Pb2AuI7 [P-1, triclinic] was studied in PBEsol, where its volume equals 37.9 Å³/atom. TiSi4TaC6 [P3m1, trigonal] was studied in PET-OMAD-S (machine-learned potential), where its softest optical mode frequency at q = 0 (negative if unstable) equals 55.95 cm⁻¹. ordered Mg0.8Zn0.2O [Immm, orthorhombic] (-3% biaxial strain in the (010) plane) was studied in rigid-ion Morse (force field), where its volume equals 9.1 Å³/atom. Within rVV10, Bi2Sb2S3Te3 [R-3m] is found to have a compression modulus of 38 GPa. ordered Ba2.5Ca1.5Cd [P1, triclinic] was studied in optB88-vdW (remark: doubtful: it includes the strain energy of another functional's geometry), where its energy of mixing ΔE_mix (reference states: Ca4Cd and Ba4Cd, both in space group I4/m) equals 23.21 meV per atom. Within SevenNet-l3i5 (machine-learned potential), Li2CdSiSeTe3 [Cm, monoclinic] is found to have a softest optical mode frequency at q = 0 (negative if unstable) of 44.24 cm⁻¹. AlZr3 [P-6m2, hexagonal] was studied in LDA, where its volume equals 20.6 Å³/atom. Experiment gives AlZr3 (Pm-3m) a volume of 21.18 Å³/atom (diffraction). Within PET-OMat-S (machine-learned potential), D019 WCo3 [P6_3/mmc, hexagonal] (-1% uniaxial strain along [0001]) is found to have a softest optical mode frequency at q = 0 (negative if unstable) of 109.0 cm⁻¹. Ti4AlSiN2 [P-6m2, hexagonal] was studied in PET-MAD-S 1.6 (machine-learned potential), where its elastic constant C44 equals 146.6 GPa, its Voigt-Reuss-Hill Poisson ratio ν_VRH equals 0.201, its polycrystalline P-wave velocity equals 8.299 km/s, its polycrystalline transverse sound velocity equals 5.077 km/s and its Debye temperature (elastic) equals 713.9 K. Within SevenNet-l3i5 (machine-learned potential), Rb2AgAlI6 [Fm-3m, cubic] is found to have a polycrystalline P-wave velocity of 2.530 km/s, a polycrystalline transverse sound velocity of 1.254 km/s and a Debye temperature (elastic) of 122.5 K. Within evGW0@PBEsol, Mg2ZnO3 [I4/mmm, tetragonal] is found to have a calculated smallest direct gap of 5.641 eV. Within r2SCAN, Ag2ZnSiO4 [Pc, monoclinic] (+1% uniaxial strain along [001]) is found to have a softest optical mode frequency at q = 0 (negative if unstable) of 40.74 cm⁻¹. PbZnS2 [Pmn2_1, orthorhombic] (at 4 GPa) was studied in r2SCAN+rVV10, where its theoretical density equals 6.655 g cm⁻³, its average nearest-neighbour interatomic distance equals 2.455 angstrom, its shortest center-to-vertex distance in the S coordination polyhedron equals 2.266 angstrom, its first-shell S bond distance (max.) equals 2.920 angstrom and its dilatation ΔV/V equals -16.83 %. Within r2SCAN-L, CoPt [Pmma, orthorhombic] is found to have a net spin moment of 1.20 μB/atom. Measurements on CoPt (P4/mmm) find a net moment of 1.2 μB/atom. Within LAK, GaO [Imm2, orthorhombic] (+1% uniaxial strain along [010]) is found to have a volume of 16.0 Å³/atom. Within r2SCAN+D3(BJ)-ATM, La2O2BrI [P4mm] is found to have a volume of 24.2 Å³/atom.